compound, symmetry, system, theory, remark, result, measured
ordered K₀.₅Na₀.₅Cl, "P-3m1, No. 164", (0001)-plane biaxial strain: -0.75%, TASK, -, calculated band gap 8.53 eV, -
sodium metasilicate, "Cmc2₁, No. 36", (010)-plane biaxial strain: +1%, PET-OMAD-S (machine-learned potential), -, atomic volume 13.1 Å3/atom, unstrained Na2SiO3 (Cmc21): volume 12.58 Å³/atom (diffraction)
Si5GeN8, Cc, -1% biaxial strain in the (001) plane, r2SCAN, doubtful, hole effective mass mh* harmonically averaged over directions 1.430 m₀, -
Y₄Sc₂InGaN₈, "Cm, No. 8", (001)-plane biaxial strain: -2.4%, PBEsol, -, hole effective mass mh* harmonically averaged over directions 0.612 m₀; E(ε) − E(0) 18.96 meV atom⁻¹; mean in-plane stress (negative in compression) -10.07 GPa, -
Ba₂SrCaTi₄O₁₂, "I4/mmm, No. 139", (110)-plane biaxial strain: -2%, LDA, -, a 5.479 Å; c-axis lattice parameter 15.20 Å; mass per unit volume 5.723 g/cm³; mean distance to the closest neighbouring atom 2.059 Å; distance from titanium to the closest atom in its first coordination shell 1.858 Å; maximum distance from Ti to its first-shell neighbors 1.973 Å, -
Cu3Sc2AlO6, C2/m, -, SevenNet-0 (machine-learned potential), -, arithmetic mean of the Voigt and Reuss shear moduli 50.29 GPa; Young's modulus E in the Hill approximation 134.6 GPa; isotropic Poisson ratio (VRH) 0.338; vL (polycrystal) 6.678 km/s; polycrystalline shear wave velocity 3.301 km/s; elastic Debye temperature θD 480.6 K, -
Cd₄SSeTe₂, "P3m1, No. 156", (0001)-plane biaxial strain: +1.5%, r2SCAN, -, a 4.514 Å; c-axis lattice parameter 14.32 Å; mass per unit volume 5.360 g/cm³; mean distance to the closest neighbouring atom 2.690 Å; distance from selenium to the closest atom in its first coordination shell 2.666 Å; maximum distance from Se to its first-shell neighbors 2.713 Å, -
Ni2PCl, P-4m2, -, MACE-MPA-0 (machine-learned potential), -, lowest optical-branch frequency at the BZ center (negative for an imaginary mode) 96.20 cm^-1, -
HfZr₅N₆, "P-6m2, No. 187", (10-10)-plane biaxial strain: +2%, rSCAN, -, density of states within about 0.4 eV of the Fermi energy 0.287 states/eV per atom, -
ZrSnS₃Se, "P3m1, No. 156", lattice parameters set to TiSnS₃Se values, PBE+D3(BJ), doubtful: the gap is so narrow that the bands may be crossed or inverted, calculated direct band gap 0.833 eV, -
WHf₃S₈, "Imm2, No. 44", -, PBE+D3(BJ), -, density of states within about 0.4 eV of the Fermi energy 0.331 states/eV per atom, -
hafnium silicon telluride, "P4/nmm, No. 129", -, LDA, -, calculated band gap 0.00 eV, -
ordered W₀.₅Mo₀.₅N, "P6₃/mmc, No. 194", -, r2SCAN, -, lowest optical-branch frequency at the BZ center (negative for an imaginary mode) 78.88 cm^-1, -
TaMoS2Se2, -, sheet, PBEsol, doubtful, work function φ 5.61 eV, -
ZrCl3, P63/mcm, +1.5% uniaxial strain along [1-100], PBE+D3(BJ), doubtful, density of states within about 0.2 eV of the Fermi energy 0.387 states/eV per atom, -
Ba₂ZrTiO₆, "Amm2, No. 38", -, PET-MAD-S 1.6+D3(BJ) (machine-learned potential), -, lowest optical-branch frequency at the BZ center (negative for an imaginary mode) 93.04 cm^-1, -
In3Al3N2As4, P3m1, -, r2SCAN, -, density of states within about 0.4 eV of the Fermi energy 0.093 states/eV per atom, -
CaCdO₂, "P4/mmm, No. 123", "(001) biaxial strain, ε∥ = +3.6%, ε⊥ = 0", PBE, -, E(ε) − E(0) 25.39 meV atom⁻¹; mean in-plane stress (negative in compression) 7.473 GPa, -
Pb3As2O8, C2, -, HSE06, -, calculated band gap 4.72 eV, -
MnFeNi₆, "Cmmm, No. 65", "(001) biaxial strain, ε∥ = +3%, ε⊥ = 0", r2SCAN+rVV10, -, magnetic moment per atom 1.37 μB per atom, -
B2NAs, C2/m, -, r2SCAN, -, density of states within about 0.2 eV of the Fermi energy 0.112 states/eV per atom, -
HfSnSeS₃, -, "2D slab, uniaxial strain εxx = -1%, x ∥ shortest lattice vector", PBEsol, -, in-plane transverse strain 0.246 %, -
In₂AlP₃, "I-4m2, No. 119", -, GFN1-xTB (tight binding), -, lowest optical-branch frequency at the BZ center (negative for an imaginary mode) 56.08 cm^-1, -
ordered Cd₀.₅Zn₀.₅S, "P3m1, No. 156", (0001)-plane biaxial strain: -1.2%, PBEsol, -, atomic volume 22.0 Å3/atom, -